When Mo2Co2Ni (space group I4/mmm) is calculated with DFT (LDA), the electronic density of states near the Fermi level (within about 0.2 eV) is 1.227 states/eV per atom, the spin polarization near E_F is -47.15 % and the maximum atom-resolved spin moment is 0.933 Bohr magnetons. We ran DFT-PBEsol on NaMnP (space group P4/nmm) (-1% biaxial strain in the (100) plane) and found that its average volume per atom is 16 A^3/atom. We ran PET-OMat-S+D3(BJ) (machine-learned potential) on B3As3N8 (space group Pm, no. 6) and found that its formation energy per atom is 0.1 eV atom⁻¹. When CuIn4AuSn4 (space group C2, no. 5) is calculated with PET-OMat-S (machine-learned potential), the lowest zone-center optical phonon frequency (negative if imaginary) is 33.60 cm-1. When Na6SbBi (space group P-6m2, no. 187) (+1% [0001] uniaxial strain) is calculated with revPBE, the E_strained − E_unstrained is 0.327 meV/atom and the σ (uniaxial, tension positive) is 0.361 GPa. When TmNiAs (space group P63/mmc, no. 194) is calculated with DFT-PBE, the average volume per atom is 18 A^3/atom. We ran DFT-PBEsol on ZrTaC2 (space group R-3m, no. 166) and found that its electronic density of states near the Fermi level (within about 0.2 eV) is 0.285 states/eV per atom and its mean Fermi velocity ⟨v_F⟩ is 7.193 10⁵ m/s. We ran DFT (LDA) on 2H graphite (C) ((0001) biaxial strain, ε = +1%) and found that its E_strained − E_unstrained is 6.091 meV/atom and its half-trace of the in-plane stress tensor (compression negative) is 12.49 GPa. We ran DFT (LDA) on Ag2Cu3AuSn2 (space group Pm, no. 6) ((001) biaxial strain, ε = +1%) and found that its longest Cu bond length in the first coordination shell is 2.997 Å and its lattice strain Δd/d_0 of the (001) planes is -1.206 %. We ran PBE+D3(BJ) on VSn3S4Se4 (space group P-3m1) (-1% uniaxial strain along [1-100]) and found that its electronic density of states near the Fermi level (within about 0.4 eV) is 0.250 states/eV per atom, its spin polarization near E_F is 65.91 %, its maximum atom-resolved spin moment is 1.264 Bohr magnetons, its E_strained − E_unstrained is 0.640 meV/atom and its σ (uniaxial, tension positive) is -0.961 GPa. We ran DFT (LDA) on 4H-Cu (space group P63/mmc, no. 194) and found that its lowest zone-center optical phonon frequency (negative if imaginary) is 88.21 cm-1. When ordered BeSe0.75S0.25 (space group P-43m, no. 215) is calculated with DFT-PBE, the average volume per atom is 17 A^3/atom. When orthorhombic tridymite (SiO2) (space group C2221) (+2% uniaxial strain along [001]) is calculated with HSE06@PBE, the calculated direct band gap is 7.318 eV. As measured, unstrained SiO2 (P42/mnm) has an optical gap of 8.75 eV (single crystal, 290 K, optical absorption threshold). When Ba2La2MnO6 (space group I4/mmm, no. 139) is calculated with rSCAN, the total magnetic moment per atom is 0.4 μB per atom. When CdHg3SeTe3 (space group P4/mmm, no. 123) is calculated with DFT (r2SCAN), the electronic density of states near the Fermi level (within about 0.2 eV) is 0.468 states/eV per atom. When Cd4HfSnO8 (space group P2/m, no. 10) ((010) biaxial strain, ε = -0.5%) is calculated with DFT-PBEsol, the average electron effective mass is 0.17 m_0. When PbGeP2 (space group R3m, no. 160) (at 6 GPa) is calculated with WC, the calculated electronic band gap is 0.0 eV. We ran DFT (r2SCAN) on LaHo3N4 (space group Pm-3m, no. 221) and found that its maximum atom-resolved spin moment is 3.947 Bohr magnetons. We ran DFT (r2SCAN) on InSnTe2 (space group P4/mmm, no. 123) and found that its electronic density of states near the Fermi level (within about 0.2 eV) is 0.392 states/eV per atom and its mean Fermi velocity ⟨v_F⟩ is 6.329 10⁵ m/s. We ran DFT-PBE on a two-dimensional crystal of ScSbSeTe2 (remark: doubtful) and found that its average electron effective mass is 0.30 m_0. When LaLuO3 (space group P3m1, no. 156) is calculated with DFT (LDA), the hole effective mass m_h* harmonically averaged over directions is 1.155 m_0. When ordered GaTe0.5Se0.5 (space group P3m1, no. 156) is calculated with HSE06@PBE, the calculated electronic band gap is 0.6 eV. As measured, GaTe0.5Se0.5 (alloy, monoclinic, C2/m) has a band gap of 1.8 eV (nanostructure, photoluminescence). We ran HSE06+D3(BJ)-ATM on ordered Hf0.75Ti0.25O2 (space group I-42m, no. 121) and found that its calculated electronic band gap is 5.1 eV. We ran DFT-PBEsol on Na2Mg2CTe (space group Pmm2) and found that its ρ is 2.711 g/cm3, its mean nearest-neighbour (NN) spacing is 2.503 Å, its lattice constant a is 4.161 Å, its cell length b is 4.708 Å, its lattice constant c is 7.322 Å and its d_avg (Mg site to first-shell neighbours) is 2.125 Å. We ran DFT-PBEsol on CaIn2Si2 (space group P4mm, no. 99) (+1.5% [001] uniaxial strain) and found that its mean transverse normal strain is -0.266 %. We ran PET-OMAD-S (machine-learned potential) on ordered InP0.5Sb0.5 (space group P3m1, no. 156) and found that its average volume per atom is 30 A^3/atom. We ran PBE+SOC on TiNbC2 (space group P4/mmm, no. 123) and found that its electronic density of states near the Fermi level (within about 0.2 eV) is 0.322 states/eV per atom and its mean Fermi velocity ⟨v_F⟩ is 6.405 10⁵ m/s. When ordered Ga0.5Al0.5N (space group P3m1, no. 156) (+1.5% [1-100] uniaxial strain, lateral dimensions fixed) is calculated with DFT-PBEsol, the lowest zone-center optical phonon frequency (negative if imaginary) is 181.8 cm-1. We ran DFT-PBEsol on HfO2 (space group Pca21, no. 29) (at 10 GPa) and found that its average electron effective mass is 1.57 m_0. We ran DFT-PBE on Nb2W3 (space group C2/m, no. 12) and found that its electronic density of states near the Fermi level (within about 0.2 eV) is 0.496 states/eV per atom. We ran PET-OMat-S (machine-learned potential) on TiGeSi (space group F222) (-1.5% uniaxial strain along [001]) and found that its E_strained − E_unstrained is 3.222 meV/atom and its σ (uniaxial, tension positive) is -4.678 GPa. When CdZnAl4O8 (space group F-43m, no. 216) is calculated with PBE0@PBE, the calculated electronic band gap is 5.5 eV.